First-principles data

Li2AgNbS4 (P-42m) was studied in SCAN, where its calculated bandgap energy equals 2.35 eV. tetragonal lithium metaaluminate (P41212, no. 92) was studied in HSE06@PBE, where its calculated bandgap energy equals 6.30 eV. Within PBE+D3(BJ), orthorhombic ordered Sb2S1.5Se1.5 (Pmc21, no. 26) is found to have a calculated bandgap energy of 0.86 eV. Experimentally, Sb2S1.5Se1.5 (alloy, Pnma) has a band gap of 1.33 eV (nanostructure, optical absorption). Within LDA, zinc-blende AlAs (F-43m) is found to have a calculated bandgap energy of 1.32 eV. Measurements on it find a band gap of 2.2 eV (298 K). triclinic HgZnCd4SSe5 (P1, no. 1) was studied in HSE03, where its calculated bandgap energy equals 1.22 eV. Within PBE, InAlS3 (R32) is found to have a calculated bandgap energy of 1.29 eV. TaSeTe (R3m) was studied in PBEsol, where its calculated bandgap energy equals 0.00 eV. tetragonal lanthanum orthoniobate (I41/a, no. 88) was studied in rev-vdW-DF2, where its calculated bandgap energy equals 4.16 eV. When LaNbO4 (monoclinic fergusonite, C2/c) is measured, the band gap is 4.35 eV (powder, UV-vis diffuse reflectance). Within HSE06, tetragonal GeSi2 (100) (I-4m2, no. 119) (7.9 Å thick hydrogen-passivated film) is found to have a calculated bandgap energy of 1.93 eV. The (100) surface of In2GaNAs2 (Imm2) (3.9 Å film) was studied in PBE, where its calculated bandgap energy equals 1.49 eV. Within HSE06, orthorhombic RuAsP (Pmn21, no. 31) is found to have a calculated bandgap energy of 1.02 eV. In the lab, RuAsP (phase not stated) shows an optical gap of 0.8 eV (298 K, approximate, sintered powder, diffuse reflectance). monoclinic ordered Mg0.25Cd0.25Zn0.5S (Cm, no. 8) was studied in PBE0, where its calculated bandgap energy equals 3.89 eV.